Calculated properties

Al₂NiRh (space group P4/mmm, No. 123) by PET-OMat-S (machine-learned potential) → elastic stiffness constant C44 111.0 GPa, Hill-averaged Poisson ratio 0.313, polycrystalline P-wave velocity 6.223 km/s, shear sound speed (polycrystalline) 3.245 km/s, Debye temperature Θ_D from the average sound velocity 461.9 K
AlInN₃Sc (space group P3m1, No. 156) by MACE-MPA-0 (machine-learned potential) → elastic stiffness constant C44 99.13 GPa, Hill-averaged Poisson ratio 0.274, polycrystalline P-wave velocity 7.801 km/s, shear sound speed (polycrystalline) 4.356 km/s, Debye temperature Θ_D from the average sound velocity 649.4 K
SrMgSi (space group P-6m2) by PET-MAD-S 1.6 (machine-learned potential) → elastic stiffness constant C44 21.82 GPa, Hill-averaged Poisson ratio 0.219, polycrystalline P-wave velocity 5.079 km/s, shear sound speed (polycrystalline) 3.047 km/s, Debye temperature Θ_D from the average sound velocity 330.7 K
AlCl3 (space group R-3c) by PET-OMAD-S (machine-learned potential) → elastic stiffness constant C44 41.30 GPa, Hill-averaged Poisson ratio 0.178, polycrystalline P-wave velocity 5.587 km/s, shear sound speed (polycrystalline) 3.495 km/s, Debye temperature Θ_D from the average sound velocity 422.2 K
MgNiP (space group F-43m) by DFT-PBEsol → elastic stiffness constant C44 37.56 GPa, Hill-averaged Poisson ratio 0.344, polycrystalline P-wave velocity 6.219 km/s, shear sound speed (polycrystalline) 3.033 km/s, Debye temperature Θ_D from the average sound velocity 418.6 K
hexagonal close-packed yttrium, under 4 GPa pressure by PET-OMAD-S (machine-learned potential) → elastic stiffness constant C44 22.58 GPa, Hill-averaged Poisson ratio 0.295, polycrystalline P-wave velocity 3.839 km/s, shear sound speed (polycrystalline) 2.071 km/s, Debye temperature Θ_D from the average sound velocity 225.6 K; vs measured: Y (P63/mmc) at ambient pressure: longitudinal speed of sound = 4.1 km/s (293 K), transverse speed of sound = 2.52 km/s, Debye temperature = 256 K (low temperature); Y (hcp, P63/mmc) at ambient pressure: C44 = 24.3 GPa (300 K), Poisson's ratio = 0.265
ThCr2Si2-type Co₂LaSi₂ by PET-OMAD-S (machine-learned potential) → elastic stiffness constant C44 108.2 GPa, Hill-averaged Poisson ratio 0.232, polycrystalline P-wave velocity 5.927 km/s, shear sound speed (polycrystalline) 3.502 km/s, Debye temperature Θ_D from the average sound velocity 462.9 K
L21 Cu₂GaSc by DFT-PBEsol → elastic stiffness constant C44 64.86 GPa, Hill-averaged Poisson ratio 0.339, polycrystalline P-wave velocity 5.010 km/s, shear sound speed (polycrystalline) 2.475 km/s, Debye temperature Θ_D from the average sound velocity 341.6 K
ilmenite-type magnesium metagermanate (space group R3̄, No. 148) by DFT-PBEsol → elastic stiffness constant C44 85.62 GPa, maximum phonon frequency at Γ (simulation cell) 686.3 cm^-1, Hill-averaged Poisson ratio 0.264, polycrystalline P-wave velocity 7.947 km/s, shear sound speed (polycrystalline) 4.502 km/s, Debye temperature Θ_D from the average sound velocity 697.0 K; vs measured: longitudinal speed of sound = 7.97 km/s (ilmenite structure, polycrystal), transverse speed of sound = 4.21 km/s (ilmenite structure, polycrystal)
Al₂IrRh (space group P4/mmm, No. 123) by MACE-MPA-0 (machine-learned potential) → elastic stiffness constant C44 125.4 GPa, Hill-averaged Poisson ratio 0.297, polycrystalline P-wave velocity 5.922 km/s, shear sound speed (polycrystalline) 3.182 km/s, Debye temperature Θ_D from the average sound velocity 443.4 K
Tc (space group Fm-3m) by DFT (r2SCAN) → elastic stiffness constant C44 180.7 GPa, Drude ħω_p (rms average over x, y and z) 10.57 eV, ρ × λ (directional average) 3.547 10⁻¹⁶ Ω m², Hill-averaged Poisson ratio 0.304, polycrystalline P-wave velocity 6.692 km/s, shear sound speed (polycrystalline) 3.554 km/s; vs measured: Tc (hcp, P63/mmc): Poisson's ratio = 0.309 (polycrystal, 298 K), longitudinal speed of sound = 6220 m/s, or 6.22 km/s (polycrystal, 298 K), transverse speed of sound = 3270 m/s, or 3.27 km/s (polycrystal, 298 K)
MoTaTi (space group P3m1, No. 156) by EAM (force field) → elastic stiffness constant C44 55.24 GPa, Hill-averaged Poisson ratio 0.318, polycrystalline P-wave velocity 5.012 km/s, shear sound speed (polycrystalline) 2.588 km/s, Debye temperature Θ_D from the average sound velocity 334.8 K
CdBeSSe (space group P3m1) by PET-OMAD-S (machine-learned potential) → elastic stiffness constant C44 24.83 GPa, Hill-averaged Poisson ratio 0.323, polycrystalline P-wave velocity 4.525 km/s, shear sound speed (polycrystalline) 2.316 km/s, Debye temperature Θ_D from the average sound velocity 281.9 K
NaPZn (space group F4̄3m, No. 216) by DFT-PBEsol → elastic stiffness constant C44 11.29 GPa, Hill-averaged Poisson ratio 0.340, polycrystalline P-wave velocity 4.779 km/s, shear sound speed (polycrystalline) 2.353 km/s, Debye temperature Θ_D from the average sound velocity 297.5 K
scheelite-type lead molybdenum oxide by PET-OMAD-S (machine-learned potential) → elastic stiffness constant C44 23.86 GPa, Hill-averaged Poisson ratio 0.342, polycrystalline P-wave velocity 3.859 km/s, shear sound speed (polycrystalline) 1.889 km/s, Debye temperature Θ_D from the average sound velocity 257.7 K; vs measured: C44 = 26.7 GPa (experiment of Coquin 1971), Poisson's ratio = 0.342 (298 K, Hill average from single-crystal elastic constants, ultrasonic pulse), longitudinal speed of sound = 3630 m/s, transverse speed of sound = 1.876 km/s (298 K, Hill average from single-crystal elastic constants, ultrasonic pulse), Debye temperature = 190 K (scheelite, from elastic constants)
TaVN2 (space group P-6m2) by PET-OMat-S (machine-learned potential) → elastic stiffness constant C44 190.7 GPa, Hill-averaged Poisson ratio 0.217, polycrystalline P-wave velocity 7.517 km/s, shear sound speed (polycrystalline) 4.520 km/s, Debye temperature Θ_D from the average sound velocity 694.6 K